Simulation summary

According to r2SCAN+D3(BJ), ilmenite-type SnMgO3 has a computed electronic band gap of 3.6 eV. Measurements on SnMgO3 (phase not stated) find an optical gap of 3.38 eV (film, direct allowed, spray-deposited from 1:1 Mg:Sn solution, annealed at 500 C, Tauc plot).
According to DFT (r2SCAN), AuSb in I4/mmm has an E_form of 0.0 eV per atom.
At the hybrid DFT (HSE06) level, ordered In0.75Al0.25As0.75Sb0.25 in No. 160 shows an E_form of -0.3 eV per atom.
At the HSE06+D3(BJ) level, SbN9 in R-3 (at 2 GPa) shows a computed minimum direct energy gap of 3.553 eV.
According to hybrid DFT (HSE06), AlSb in No. 216 has a computed electronic band gap of 1.8 eV. In the lab, AlSb (F-43m) shows a band gap of 1.62 eV (300 K).
At the DFT (r2SCAN) level, MgGeN2 in No. 156 (-1% uniaxial strain along [0001]) shows an atomic volume of 12 A^3/atom.
According to DFT (PBEsol), RuLaGe in No. 194 has a c-axis resistivity–mean free path product of 17.86 10⁻¹⁶ Ω m².
At the WC level, ordered Mg0.5Cd0.5S0.25Se0.75 in No. 156 shows an electron effective mass of 0.14 m0.
At the PET-OMAD-S+D3(BJ) (machine-learned potential) level, AlBiTe3 in No. 11 shows a lowest zone-centre optic mode frequency (negative when imaginary) of 21.76 cm-1.
At the DFT (PBEsol) level, In3Al2N2P3 in R3m shows a lowest zone-centre optic mode frequency (negative when imaginary) of 39.87 cm-1.
According to DFT (PBEsol), MgZn2Se3 in P63mc has an E_form of -0.8 eV per atom.
According to r2SCAN+D3(BJ), LiNCO in No. 63 has a density of 1.921 g/cm^3, a mean nearest-neighbour distance of 1.456 Å, a cell parameter a of 3.126 Å, a cell parameter along the b axis of 10.10 Å and a lattice constant c of 5.362 Å.
According to optB88-vdW, NbSnSeTe3 in P3m1 (remark: doubtful: it includes the strain energy of another functional's geometry) has an E_form of -0.3 eV per atom.
At the HSE06+BSE level, rhombohedral AlLaO3 (+2.4% uniaxial strain along [1-100], other dimensions held) shows a 589 nm refractive index with excitonic contributions included of 2.151. Experiment gives unstrained AlLaO3 (R-3c) a refractive index of 2 (at 1240 nm, spectroscopic ellipsometry).
At the evGW0@r2SCAN level, PbSi5C6 in No. 157 shows a computed minimum direct energy gap of 3.194 eV.
At the optPBE-vdW level, WNb in No. 227 shows a lowest zone-centre optic mode frequency (negative when imaginary) of 165.0 cm-1.
At the OFR2 level, Cs2NaZnF6 in Fm-3m (at 8 GPa) (remark: doubtful: the average over energy may be far from the value at the Fermi level itself, and can even change the other way) shows a density of electronic states g(E) within roughly 0.2 eV on either side of the Fermi level of 0.910 states/eV per atom.
At the DFT (r2SCAN) level, PdAu3 in Fmmm shows an atomic volume of 17 A^3/atom.
At the PET-MAD-S 1.6 (machine-learned potential) level, Pd6MgY in No. 123 (remark: without LO-TO splitting) shows a highest optical phonon frequency at Γ of 253 cm-1.
According to rev-vdW-DF2, 2H-SnS2 (+0.8% uniaxial strain along [11-20]) (remark: without LO-TO splitting) has a highest optical phonon frequency at Γ of 326 cm-1. In experiments on unstrained SnS2 (P-3m1), the highest zone-centre phonon is 339 cm⁻¹ (single crystal, room-temperature far-infrared reflectivity).
According to CHGNet 0.3.0+D3(BJ) (machine-learned potential), Be5MgS2Te4 in No. 156 (+3% uniaxial strain along [0001]) has an atomic volume of 21 A^3/atom.
At the Stillinger-Weber (force field) level, ordered CdS0.25Se0.5Te0.25 in No. 121 shows a lowest zone-centre optic mode frequency (negative when imaginary) of 93.04 cm-1.
According to DFT (PBEsol), wurtzite InN in P63mc (-1.5% uniaxial strain along [1-100]) has an energy difference ΔE with respect to the unstrained lattice of 1.714 meV/atom and a σ_uniaxial (tensile > 0) of -2.215 GPa.
At the DFT (PBEsol) level, Sc4TiC4 in I4/m shows an elastic constant C33 of 300.9 GPa, an elastic constant C44 of 67.96 GPa, a polycrystalline Poisson's ratio ν (Hill average) of 0.257, an isotropic aggregate V_P of 7.885 km/s, an isotropic aggregate V_S of 4.512 km/s and an elastic Debye temperature θ_D of 630.0 K.
According to PBEsol+SOC, MnIn in P6/mmm (-2% uniaxial strain along [11-20]) has a computed electronic band gap of 0.0 eV.
According to hybrid DFT (HSE06), CuO in No. 131 (-1.6% uniaxial strain along [100]) has an atomic volume of 11 A^3/atom. In the lab, unstrained CuO (C2/c) shows a volume of 10.11 Å³/atom (diffraction).
According to CHGNet 0.3.0 (machine-learned potential), CrB in Cmcm (+2.25% shear strain between [001] and [010]) has a lowest zone-centre optic mode frequency (negative when imaginary) of 133.6 cm-1.
According to DFT (r2SCAN), BaLa3Pd in Pm-3m has an E_form of -0.2 eV per atom.
According to DFT (PBEsol), AlSiO3 in No. 162 has an elastic constant C33 of 239.7 GPa, an elastic constant C44 of 58.96 GPa, a polycrystalline Poisson's ratio ν (Hill average) of 0.261, an isotropic aggregate V_P of 9.328 km/s, an isotropic aggregate V_S of 5.303 km/s and an elastic Debye temperature θ_D of 793.7 K.
At the MACE-MPA-0 (machine-learned potential) level, Zr4CuSnC2 in P-6m2 shows an atomic volume of 17 A^3/atom.
At the DFT (LDA) level, PdSrP in No. 109 shows a computed electronic band gap of 0.0 eV.
According to hybrid DFT (HSE06), SnSc2PbO6 in No. 146 has an electron effective mass of 0.72 m0.